PBEsol predicts that CdZnS2 [P-4m2] (+2.25% biaxial strain in the (001) plane, other dimensions held) (remark: doubtful) has a mean electronic relative permittivity of 6.332 and a long-wavelength refractive index (mean over directions) of 2.516. PBE+D3(BJ) predicts that monoclinic hafnium trisulphide [P21/m] ((001) plane strained biaxially by +3%) (remark: doubtful) has a mean electronic relative permittivity of 7.325 and a long-wavelength refractive index (mean over directions) of 2.707. PBE predicts that cubic potassium tantalum oxide ((001) plane strained biaxially by -1.6%) has a mean electronic relative permittivity of 5.307, a long-wavelength refractive index (mean over directions) of 2.304 and a birefringence (extraordinary less ordinary index) of 0.013. As measured, unstrained KTaO3 (Pm-3m) has an electronic permittivity of 4.592 and a refractive index of 2.216 (single crystal). PBE gives orthorhombic dilithium metasilicate [Cmc21] a mean electronic relative permittivity of 2.710 and a long-wavelength refractive index (mean over directions) of 1.646. Experimentally, it has a refractive index of 1.611 (at 589 nm, greatest principal value, quoted from Merwin in Kracek). PBEsol predicts that monoclinic Sc3BAlN5 [Cm] (remark: doubtful) has a mean electronic relative permittivity of 8.514 and a long-wavelength refractive index (mean over directions) of 2.918. PBE gives tetragonal zirconium oxide [P42/nmc] a mean electronic relative permittivity of 5.486, a long-wavelength refractive index (mean over directions) of 2.342 and a birefringence (extraordinary less ordinary index) of -0.158. When it is measured, the electronic permittivity is 4.9 (tetragonal, average over directions). When ZrO2 (baddeleyite, P21/c) is measured, the size of the birefringence is 0.07 (greatest minus least index). When ZrO2 (tetragonal, P42/nmc) is measured, the refractive index is 2.05 (film, visible region, approximate). PBEsol gives trigonal Zn2MgO3 [P3m1] (pressurized to 4 GPa) (remark: doubtful) a mean electronic relative permittivity of 4.278 and a long-wavelength refractive index (mean over directions) of 2.068. PBE gives orthorhombic SnGeO4 [Pnc2] (remark: doubtful) a mean electronic relative permittivity of 5.075 and a long-wavelength refractive index (mean over directions) of 2.253.